First-principles data

When Zn incorporated on the Cu sublattice (Zn$_{Cu}$) in rhombohedral RuCuAl$_{4}$ (R-3m, no. 166) (doped with 25% zinc) is calculated with revPBE, the density of states within about 0.4 eV of the Fermi energy is 0.402 states/eV per atom.
When Pt incorporated on the Ir sublattice (Pt$_{Ir}$) in A15 Ti$_{3}$Ir (Pm-3n, no. 223) (1 out of 8) is calculated with DFT (PBE), the density of states within about 0.4 eV of the Fermi energy is 1.311 states/eV per atom.
We ran MACE-MPA-0 (machine-learned potential) on a neutral N interstitial (N$_{i}$) in cubic aluminium nitride (F-43m, no. 216) (in the aluminum-rich limit, using a cell of 54 atoms) and found that its formation energy is 7.24 eV.
When the (110) surface of rock-salt BaO (Fm-3m) (9.9 Å film) is calculated with HSE06@PBE, the ionization potential is 3.77 eV. In experiments on BaO (Fm-3m), the ionisation energy is 5 eV (photoemission threshold).
When Ge2SbAuTe5 (P3m1) is calculated with DFT-LDA, the density of states within about 0.2 eV of the Fermi energy is 0.543 states/eV per atom.
When monoclinic Hf$_{5}$ZrC$_{3}$N$_{3}$ (Cm, no. 8) is calculated with DFT-LDA, the volume is 11.7 A^3/atom.
We ran DFT (PBEsol) on the (110) tetragonal TaVC$_{2}$ surface (P4/mmm, no. 123) (10.8 Å thick layer) and found that its density of states within about 0.2 eV of the Fermi energy is 0.528 states/eV per atom.
When neutral antisite In on the Tl sublattice (In$_{Tl}$) (site 2 of 2) in trigonal TlInN$_{2}$ (P3m1, no. 156) (32-atom cell, μ$_{i}$ = μ$_{i}$(pure element)) is calculated with PBE+D3(BJ) (remark: doubtful: it includes the strain energy of another functional's geometry), the formation energy is -1.77 eV.
We ran DFT (PBEsol) on the (0001) beta-trisilicon tetranitride surface (P6$_{3}$/m, no. 176) (7.3 Å thick layer) and found that its CBM depth below vacuum is 3.88 eV. Measurements on Si3N4 (amorphous) find an electron affinity of 2.1 eV.
When orthorhombic Si$_{2}$P$_{2}$S (Cmc2$_{1}$, no. 36) is calculated with SevenNet-0 (machine-learned potential), the lowest ω$_{opt}$(Γ) (< 0 if imaginary) is 85.92 1/cm.
We ran SevenNet-l3i5 (machine-learned potential) on trigonal Co$_{5}$PdNi$_{4}$ (P3m1, no. 156) and found that its C44 is 59.17 GPa and its ν$_{VRH}$ is 0.331.
When the (001) orthorhombic Ru$_{2}$Rh surface (Cmcm, no. 63) (8.5 Å thick layer) is calculated with r2SCAN meta-GGA (remark: doubtful: it includes the strain energy of another functional's geometry), the E$_{surf}$ is 2.64 J/m².
When a sheet of Sn$_{4}$SO$_{3}$ is calculated with DFT (PBE) (remark: doubtful), the CBM depth below vacuum is 3.34 eV.
We ran SevenNet-0 (machine-learned potential) on the (100) orthorhombic Sn$_{2}$SSe surface (Pmn2$_{1}$, no. 31) (6.2 Å thick layer) and found that its E$_{surf}$ is 0.31 J/m².
We ran r2SCAN meta-GGA on the (11-20) hexagonal HfZrC$_{2}$ surface (P-6m2, no. 187) (8.3 Å thick layer) and found that its density of states within about 0.2 eV of the Fermi energy is 0.370 states/eV per atom.
When neutral antisite Pt on the Fe sublattice (Pt$_{Fe}$) (next to 3 Fe, 6 Ni and 3 Pt) in monoclinic FePtNi (Cm, no. 8) (supercell of 36 atoms) is calculated with r2SCAN meta-GGA, the density of states within about 0.4 eV of the Fermi energy is 0.750 states/eV per atom, the spin polarization ratio near the Fermi energy is -59.56 %, the net μ$_{spin}$ per cell is 48.7 Bohr magnetons and the largest on-site spin moment is 3.289 Bohr magnetons.
We ran DFT (PBE) on a (010) film of CdAs (~8 Å thick, outermost As replaced by Bi) and found that its CBM depth below vacuum is 3.76 eV.
We ran DFT (PBEsol) on the (11-20) surface of GaSbP6 (R3m) (14.5 Å film) and found that its E$_{surf}$ is 0.43 J/m².
We ran PET-OMat-S (machine-learned potential) on Ga4Al3As6Sb (I-4m2) and found that its K$_{0}$ is 59 GPa.
When a sheet of orthorhombic CrOCl (chromium(III) oxide chloride) (Pmmn, no. 59) (3L) is calculated with rVV10, the ionization potential is 5.86 eV.
We ran vdW-DF-cx on Al incorporated on the Si sublattice (Al$_{Si}$) (5-fold site) in tetragonal LaIrSi$_{3}$ (I4mm, no. 107) (1 out of 15) (remark: doubtful: it includes the strain energy of another functional's geometry) and found that its substitution energy E$_{sub}$ is 0.37 eV.
When Co incorporated on the Fe sublattice (Co$_{Fe}$) in huntite-type YFe$_{3}$B$_{4}$O$_{12}$ (R32, no. 155) (1 out of 6) is calculated with DFT (PBE) (remark: not the ground state), the lattice parameter a is 9.600 Å, the lattice parameter c is 7.601 Å, the mean dopant–neighbour distance over the 6 closest atoms is 1.943 Å and the change in average atomic volume is -1.742 %.
When the (010) monoclinic In$_{3}$GaN$_{4}$ surface (Cm, no. 8) (5.2 Å thick layer) is calculated with PET-OMat-S (machine-learned potential), the E$_{surf}$ is 1.31 J/m².
We ran r2SCAN meta-GGA on a (111) film of Ir$_{2}$P (diiridium phosphide) (~10 Å thick, outermost Ir replaced by Ru) and found that its electron work function is 4.67 eV.
When tetragonal lanthanum orthovanadate is calculated with DFT (PBEsol), the heat of formation is -3.12 eV atom⁻¹.
We ran r2SCAN meta-GGA on tetragonal AgReO$_{4}$ (silver(I) perrhenate) (I4$_{1}$/a, no. 88) and found that its heat of formation is -1.34 eV atom⁻¹. Experimentally, it has a formation enthalpy of -736.4 kJ/mol.
We ran r2SCAN meta-GGA on the neutral In vacancy (V$_{In}$) in tetragonal CuInGeSe$_{4}$ (I-4, no. 82) (supercell of 35 atoms) and found that its net μ$_{spin}$ per cell is 2.999 Bohr magnetons and its largest on-site spin moment is 0.233 Bohr magnetons.
When monoclinic Cs$_{3}$P$_{2}$Br$_{7}$Cl$_{2}$ (Cm, no. 8) is calculated with SevenNet-0 (machine-learned potential), the heat of formation is -1.15 eV atom⁻¹.
We ran PET-OMat-S (machine-learned potential) on monoclinic Ta$_{3}$Nb$_{3}$PN$_{5}$ (C2, no. 5) and found that its isotropic shear modulus μ (Hill approximation) is 167.9 GPa, its modulus of elasticity (Hill average) is 421.1 GPa, its max. Γ phonon freq. (computed cell) is 554.5 1/cm, its ΔE$_{mix}$ vs. C2 TaNbP$_{2}$ and C2 TaNbN$_{2}$ is 167.7 meV per atom, its ν$_{VRH}$ is 0.254 and its longitudinal acoustic velocity (polycrystalline average) is 6.889 km s⁻¹.
We ran r2SCAN meta-GGA on tetragonal BiCuSeO (P4/nmm, no. 129) (remark: doubtful: it includes the strain energy of another functional's geometry) and found that its heat of formation is -0.75 eV atom⁻¹.
When S incorporated on the N sublattice (S$_{N}$) (next to 2 Ge and 1 Si) in monoclinic GeSiN$_{2}$O (P2$_{1}$, no. 4) (doped with 8.33% sulfur) is calculated with DFT (PBE), the net μ$_{spin}$ per cell is 1 Bohr magnetons and the largest on-site spin moment is 0.617 Bohr magnetons.
We ran r2SCAN meta-GGA on Ge substituting for As in V6SiAs (Pm-3) (1 in 4) (remark: doubtful) and found that its density of states within about 0.4 eV of the Fermi energy is 0.896 states/eV per atom.